Calculations on Ag₄SnSb (C2/m, No. 12) with r²SCAN yield an atomic volume of 20.7 Å³/atom. With r²SCAN, we obtain for VTiSn₂C₄ (P3m1, No. 156) a softest optical mode frequency at q = 0 (negative if unstable) of 61.33 cm-1. Calculations on Ta2Pt (I4/mcm) with PET-OMat-S (machine-learned potential) yield a Hill shear modulus of 96.01 GPa, a Hill Young's modulus EH of 252.7 GPa, a C11 of 355.3 GPa, a C12 of 199.0 GPa, a C13 of 110.8 GPa and a C33 of 510.5 GPa. With GLLB-SC, we obtain for HgZn₃S₂Se₂ (Pm, No. 6) a calculated minimum direct band gap of 1.673 eV. With GGA-PBEsol, we obtain for Cd₂SnSSe₂ (P3m1, No. 156) a heat of formation of -0.41 eV per atom. With SCAN, we obtain for NaLuRuH₆ (F4̄3m, No. 216) (remark: doubtful: it includes the strain energy of another functional's geometry) a heat of formation of -0.58 eV per atom. Calculations on ordered Zn₀.₅Cd₀.₅Se (P4̄m2, No. 115) with r²SCAN yield a mass per unit volume of 5.431 g/cm³, an average nearest-neighbour interatomic distance of 2.515 Å, an avg. distance from Zn to its 4 NNs of 2.473 Å and an avg. distance from Cd to its 4 NNs of 2.641 Å. With GGA-PBEsol, we obtain for ScTaN₂O (Fmm2, No. 42) (remark: without LO-TO splitting) an ω_max(Γ) of 949 cm-1. With rigid-ion Morse (force field), we obtain for Li₂BaTiO₄ (I4̄2m, No. 121) a Hill shear modulus of 29.51 GPa, a Hill Young's modulus EH of 77.99 GPa, a C11 of 125.9 GPa, a C12 of 71.52 GPa, a C13 of 40.65 GPa and a C33 of 106.9 GPa. With PBEsol+DMFT, we obtain for Mo₂RhCu (P4/mmm, No. 123) a highest long-lived on-site d-electron moment in the paramagnetic (PM) phase of 0.117 μ_B, a maximum instantaneous local moment of a d shell of 1.779 μ_B and a quasiparticle mass renormalisation of 1.160. Calculations on CsRbBr₂F₂ (I4mm, No. 107) (at 2 gigapascals) with B3LYP+SOC yield a calculated minimum direct band gap of 3.850 eV. With HSE, we obtain for Nb₄W (I4/m, No. 87) ((001)-plane biaxial strain: +1.5%) a N(E) within ~0.2 eV of EF of 0.946 states/eV per atom, an energy relative to the unstrained structure of 3.943 meV atom⁻¹ and an average in-plane stress (tensile positive) of 1.843 GPa. With r²SCAN, we obtain for MgPb2S2Se (I4/mmm) an energy at which optical absorption first reaches 10 per micrometre of 2.374 eV, a reflectivity at 589 nm of 34.93 %, a real part of the complex refractive index at 589 nm of 3.871, a real part of the complex refractive index at 193 nm of 1.417 and an imaginary refractive index (193 nm) of 1.926. Calculations on InAu₂Sb (R3̄m, No. 166) with GGA-PBEsol yield a softest optical mode frequency at q = 0 (negative if unstable) of 78.89 cm-1. With MS-B86bl, we obtain for Ba2SrCaTe4 (I4/mmm) (remark: doubtful) an electron effective mass of 0.39 m₀. With GGA-PBEsol, we obtain for Lu₂BiSbO₆ (R3, No. 146) a calculated minimum direct band gap of 3.091 eV. With WC, we obtain for ZrNbAl₆ (C2/m, No. 12) a N(E) within ~0.2 eV of EF of 0.291 states/eV per atom. Calculations on Ti₄C₂PSe (P6̄m2, No. 187) with MACE-MPA-0 (machine-learned potential) (remark: without LO-TO splitting) yield an ω_max(Γ) of 498 cm-1. Calculations on Li₂O (P4₂/mnm, No. 136) ((001)-plane biaxial strain: +2%) with HSEsol yield a calculated minimum direct band gap of 4.766 eV. With AM05, we obtain for Ti₂Rh (I4/mmm, No. 139) ((001)-plane biaxial strain: -3.6%) a softest optical mode frequency at q = 0 (negative if unstable) of 188.6 cm-1. With r²SCAN, we obtain for CaO (P4₂/mnm, No. 136) (remark: without LO-TO splitting) an ω_max(Γ) of 495 cm-1. In the lab, CaO (Fm-3m) shows a highest zone-centre phonon of 311 cm⁻¹. Calculations on ScS (P6̄m2, No. 187) with SOGGA yield an atomic volume of 17.3 Å³/atom. Experimentally, ScS (Fm-3m) has a volume of 17.23 Å³/atom (diffraction). With r²SCAN+D3(BJ), we obtain for Hf₂TiS₂Se₄ (P3m1, No. 156) ((0001)-plane biaxial strain: -1.5%) a N(E) within ~0.2 eV of EF of 0.092 states/eV per atom, an energy relative to the unstrained structure of 5.170 meV atom⁻¹ and an average in-plane stress (tensile positive) of -2.376 GPa. Calculations on BaCa₂P₂ (P3̄m1, No. 164) with PET-OMAD-S (machine-learned potential) yield a bulk modulus B0 of 40 GPa.